{"compound": "stannite Cu2ZnGeS4", "space_group": "I-42m", "system": "+1.5% shear strain between [001] and [100]", "method": "r²SCAN", "theoretical band gap [eV]": 0.79, "experiment": "unstrained Cu2ZnGeS4 (stannite, I-42m): band gap = 2.25 eV (300 K, direct)"}
{"compound": "MgGa₂SSe₃", "space_group": "#1", "system": "+2% [001] uniaxial strain", "method": "r²SCANh", "theoretical band gap [eV]": 3.10}
{"compound": "Zr₂ScCo₃", "space_group": "#71", "method": "MACE-MPA-0 (machine-learned potential)", "volume [Å³/atom]": 16.0}
{"compound": "ZrTaSTe₃", "space_group": "#156", "system": "biaxial ε_∥ = -3%, (0001) plane", "method": "SCAN+rVV10", "volume [Å³/atom]": 25.4}
{"compound": "Sr₂PbS₃", "space_group": "#71", "method": "optB88-vdW", "mean electron mass [m_e]": 0.25}
{"compound": "vanadium dioxide", "space_group": "#225", "method": "GGA-PBEsol", "density of states within about 0.2 eV of the Fermi level [states/eV per atom]": 0.668, "mean Fermi velocity [10⁵ m/s]": 1.457, "spin polarisation near the Fermi level [%]": 100, "largest spin moment on one atom [μB]": 1.091}
{"compound": "Nb₂TaAu₂", "space_group": "#139", "method": "optB88-vdW", "density of states within about 0.2 eV of the Fermi level [states/eV per atom]": 0.691}
{"compound": "Co₇Cu", "space_group": "#225", "method": "LDA", "density of states within about 0.2 eV of the Fermi level [states/eV per atom]": 1.142, "spin polarisation near the Fermi level [%]": -67.41, "largest spin moment on one atom [μB]": 1.558}
{"compound": "calcium thioaluminate", "space_group": "#97", "system": "+0.8% [100] uniaxial strain", "method": "GGA-PBEsol", "remark": "doubtful", "hole mass (harmonic mean over directions) [m_e]": 1.099}
{"compound": "Co₅PdPt₂", "space_group": "#160", "system": "cell parameters taken from Co₅PdNi₂", "method": "GGA-PBEsol", "net moment [μB/atom]": 1.06}
{"compound": "CrRh", "space_group": "R-3m", "method": "MACE-MPA-0 (machine-learned potential)", "remark": "not the ground state", "energy of formation [eV/atom]": 0.04}
{"compound": "SnPt4S3Se7", "space_group": "P3m1", "method": "r²SCAN+D3(BJ)", "volume [Å³/atom]": 21.2}
{"compound": "ZrTiMn2Co2", "space_group": "Pc", "method": "r²SCAN", "remark": "doubtful: it includes the strain energy of another functional's geometry", "energy of formation [eV/atom]": -0.14}
{"compound": "C₅H₇N₁₁O₆", "space_group": "#2", "method": "r²SCAN+D4", "mean electron mass [m_e]": 4.31}
{"compound": "SrZn₂YTe₄", "space_group": "#10", "method": "MACE-MPA-0 (machine-learned potential)", "energy of formation [eV/atom]": -0.85}
{"compound": "sodium hexachloropalladate(IV)", "space_group": "#148", "method": "PET-MAD-S 1.6+D3(BJ) (machine-learned potential)", "remark": "without LO-TO splitting", "top optical phonon [cm-1]": 339}
{"compound": "Ba₃SrGe₂O₆", "space_group": "#164", "method": "HSE", "mean electron mass [m_e]": 0.73}
{"compound": "Co₃Pt₂Ni₃", "space_group": "#166", "method": "EAM (force field)", "bulk modulus [GPa]": 216}
{"compound": "ordered MnIn₀.₂Al₀.₈", "space_group": "#123", "method": "r²SCAN", "theoretical band gap [eV]": 0.00}
{"compound": "tin disulfide", "system": "ultrathin sheet", "method": "HSE06@PBE", "ionization energy [eV]": 7.37}
{"compound": "ScPt₅P", "space_group": "#123", "method": "WC", "density of states within about 0.2 eV of the Fermi level [states/eV per atom]": 0.213}
{"compound": "ordered Si₀.₅Ge₀.₅", "space_group": "#51", "method": "r²SCAN", "density [g/cm³]": 3.920, "mean distance to the nearest neighbour [Å]": 2.385, "lattice constant a [Å]": 3.921, "lattice constant b [Å]": 3.926, "lattice constant c [Å]": 5.544, "mean distance from the Si site to its 4 nearest neighbours [Å]": 2.385}
{"compound": "C₁₀H₅Cl₂NO₂", "space_group": "#2", "system": "P = 2 GPa", "method": "rVV10", "volume [Å³/atom]": 10.2, "experiment": "C10H5Cl2NO2 (P-1) at ambient pressure: volume = 11.82 Å³/atom (173 K, diffraction)"}
{"compound": "Nb₂Mo₂Cr₆CoNi", "space_group": "#10", "method": "SCAN+rVV10", "density of states within about 0.4 eV of the Fermi level [states/eV per atom]": 1.126}